{"formula": "(11-20)-oriented InZnVF6 surface", "sg": "P312", "case": "10.7 Å film", "xc": "HSE06", "electron affinity [eV]": 3.73}
{"formula": "TiVPd4", "sg": "C2/m", "xc": "HISS", "remark": "doubtful: it includes the strain energy of another functional's geometry", "energy of mixing from VPd2 and TiPd2 in the Immm structure [meV/atom]": 9.155}
{"formula": "MgCu5", "sg": "F-43m", "case": "neutral Cu vacancy (6-fold site), 48-atom cell", "xc": "r2SCAN", "mean outward shift of the defect site's first shell of neighbours [Å]": -0.077, "largest shift of a host atom [Å]": 0.096}
{"formula": "(110)-oriented Fe3Al5 surface", "sg": "P4/mmm", "case": "4.1 Å film", "xc": "r2SCAN+SOC", "density of states within about 0.2 eV of the Fermi level [states/eV per atom]": 0.469, "largest spin moment on one atom [μB]": 2.468, "largest orbital moment on one atom, in size [μB]": 0.055}
{"formula": "WMo3P6As2", "sg": "Cm", "case": "Si-for-P substitution (SiP) (site 2 of 6), 1 in 18", "xc": "r2SCAN+SOC", "density of states within about 0.4 eV of the Fermi level [states/eV per atom]": 0.206}
{"formula": "La2PtPd5", "sg": "Pbam", "case": "neutral La-on-Pd antisite (site 1 of 3), 32-atom cell, from the pure elements", "xc": "rev-vdW-DF2", "remark": "doubtful: it includes the strain energy of another functional's geometry", "formation energy [eV]": 1.48}
{"formula": "CrGaSe3", "sg": "P21/m", "case": "ultrathin sheet, 1 layer", "xc": "LDA", "magnetic moment [μB/atom]": 0.60}
{"formula": "Bi4S5Se", "sg": "C2/m", "xc": "PBEsol+D3", "calculated band gap [eV]": 0.55}
{"formula": "Mg2SeI2", "case": "ultrathin sheet", "xc": "HSE06", "calculated widest gap near the Fermi level [eV]": 3.528, "calculated gap between filled and empty levels [eV]": 3.528}
{"formula": "Sc2Zr3TiNb2C8", "sg": "C2/m", "xc": "HSE06", "density of states within about 0.4 eV of the Fermi level [states/eV per atom]": 0.129, "energy of mixing from ScZr2NbC4 and ScTi2NbC4 in the Imma structure [meV/atom]": 17.41}
{"formula": "(010)-oriented Ag2GeTe3 surface", "sg": "Cc", "case": "6.7 Å film", "xc": "mBEEF", "ionization potential [eV]": 5.41}
{"formula": "Zr2MnIr2CuAl2", "sg": "P-4m2", "case": "Pt-for-Ir substitution (PtIr) (site 1 of 2), 1 in 8", "xc": "vdW-DF-cx", "density of states within about 0.4 eV of the Fermi level [states/eV per atom]": 0.489}
{"formula": "(11-20)-oriented La2GaTe surface", "sg": "R-3m", "case": "10.8 Å film", "xc": "HSE06", "calculated band gap [eV]": 0.00}
{"formula": "(110)-oriented TaPtZn2 surface", "sg": "P4mm", "case": "8.0 Å film", "xc": "HSE03+SOC", "work function [eV]": 4.49}
{"formula": "Ca2Pd2Sn3Ge", "sg": "Cm", "xc": "PET-MAD-S 1.6 (machine-learned potential)", "transverse speed of sound in a polycrystal [km/s]": 2.011, "elastic Debye temperature [K]": 238.7}
{"formula": "(001)-oriented Pd8Zn2As surface", "sg": "Immm", "case": "19.7 Å film", "xc": "r2SCAN+SOC", "remark": "doubtful: it includes the strain energy of another functional's geometry", "surface energy [J/m2]": 1.43}
{"formula": "ScTe2", "sg": "C2/m", "case": "W-for-Sc substitution (WSc), 1 in 10", "xc": "PBEsol", "substitution energy [eV]": 3.97}
{"formula": "(110)-oriented Ir8Cu surface", "sg": "I4/mmm", "case": "22.9 Å film", "xc": "r2SCAN", "work function [eV]": 5.64}
{"formula": "Ba2PtNi", "sg": "R3m", "xc": "LDA", "density of states within about 0.2 eV of the Fermi level [states/eV per atom]": 0.878, "mean Fermi velocity [10⁵ m/s]": 2.128}
{"formula": "AuCu2Zn", "sg": "Pmmm", "case": "Ga-for-Cu substitution (GaCu), 1 in 16", "xc": "WC", "density of states within about 0.4 eV of the Fermi level [states/eV per atom]": 0.287}
{"formula": "(0001)-oriented PtNi2Sn4 surface", "sg": "R-3m", "case": "8.9 Å film", "xc": "r2SCAN", "surface energy [J/m2]": 0.93}
{"formula": "MnCoNi6", "sg": "C2/m", "case": "neutral Ni vacancy (next to 1 Co, 3 Mn and 8 Ni), 32-atom cell", "xc": "r2SCAN", "density of states within about 0.4 eV of the Fermi level [states/eV per atom]": 0.840, "spin polarisation near the Fermi level [%]": -63.16, "net spin moment of the cell [μB]": 38.75, "largest spin moment on one atom [μB]": 3.712}
{"formula": "Cs2TeO2F4", "sg": "C2/m", "case": "neutral F vacancy, 36-atom cell, from the pure elements", "xc": "r2SCAN+rVV10", "remark": "doubtful: it includes the strain energy of another functional's geometry", "formation energy [eV]": 4.14}
{"formula": "(110)-oriented Fr2Pd3Te4 surface", "sg": "Fmmm", "case": "11.9 Å film", "xc": "PBEsol", "surface energy [J/m2]": 0.56}
{"formula": "(010)-oriented Rb2Cd2OSe2 surface", "sg": "C2/m", "case": "4.3 Å film", "xc": "HISS", "calculated band gap [eV]": 2.55}
{"formula": "(100)-oriented LaAg2Al2 surface", "sg": "I4/mmm", "case": "4.5 Å film", "xc": "HSE12s", "work function [eV]": 3.79}
{"formula": "(10-10)-oriented BaSr2Au6 surface", "sg": "P6/mmm", "case": "21.4 Å film", "xc": "r2SCAN", "work function [eV]": 3.52}
{"formula": "IrAsTe", "sg": "Pca21", "xc": "HSE06", "calculated smallest direct gap [eV]": 1.933}
{"formula": "Fr2NaInBr6", "sg": "Fm-3m", "case": "neutral In interstitial, 30-atom cell, from the pure elements", "xc": "PET-MAD-S 1.6 (machine-learned potential)", "formation energy [eV]": 2.46}
{"formula": "rock salt gallium arsenide", "sg": "Fm-3m", "xc": "LDA", "bulk modulus [GPa]": 84, "experiment": "GaAs (F-43m): bulk modulus = 74.8 GPa"}
{"formula": "(10-10)-oriented magnesium silicide surface", "sg": "P-62m", "case": "18.2 Å film", "xc": "PET-MAD-S 1.6 (machine-learned potential)", "surface energy [J/m2]": 0.93}
{"formula": "gray arsenic", "case": "substitutional Si (SiAs), 1 in 54", "xc": "HSE06+D3(BJ)", "remark": "doubtful: it includes the strain energy of another functional's geometry", "substitution energy [eV]": -0.20}